[PBEsol] Ga₄InN₅ [I-4m2, #119]: reciprocal of the direction-averaged inverse hole effective mass = 0.289 m_0
[PBE+U] C₃CrEu [Pmma, #51]: magnetic moment per atom = 1.39 Bohr magnetons per atom
[r²SCAN] Co₂RuSi₆ [P-3m1, #164]: DOS near EF (about ±0.2 eV) = 0.320 states/eV per atom
[PW91] AsFW [P-6m2, #187] (remark: doubtful: it includes the strain energy of another functional's geometry): formation energy = -0.36 eV/atom
[LDA] InN₃Sc₂ [P-3m1, #164], +3% biaxial strain in the (0001) plane: static dielectric constant = 56.6
[CHGNet 0.3.0+D3(BJ) (machine-learned potential)] low quartz (O₂Si), +1% uniaxial strain along [1-100]: V/N = 12.8 Å³/atom; vs measured: unstrained O2Si (P3121): volume 12.58 Å³/atom (diffraction)
[PW91] AuIn [P3m1, #156], -3% biaxial strain in the (0001) plane, other dimensions held: DOS near EF (about ±0.4 eV) = 0.329 states/eV per atom
[PBE] FeLa₂O₆Sc [R-3, #148] (remark: not the ground state): formation energy = -2.90 eV/atom
[revPBE] As₂GaIn₂N [Imm2, #44]: calculated bandgap energy = 0.00 eV
[PBE+D3(BJ)] SbB5N6 [Amm2], on the lattice of AlB5N6: average nearest-neighbour interatomic distance = 1.463 Å, ⟨d⟩ from the Sb site to its 3 NNs = 1.873 Å
[PBEsol] Ag₂BaO₂ [I4₁/amd, #141]: conduction-band effective mass = 0.98 m_0
[PBE] BaO₁₈W₆ [P6mm, #183]: DOS near EF (about ±0.4 eV) = 0.154 states/eV per atom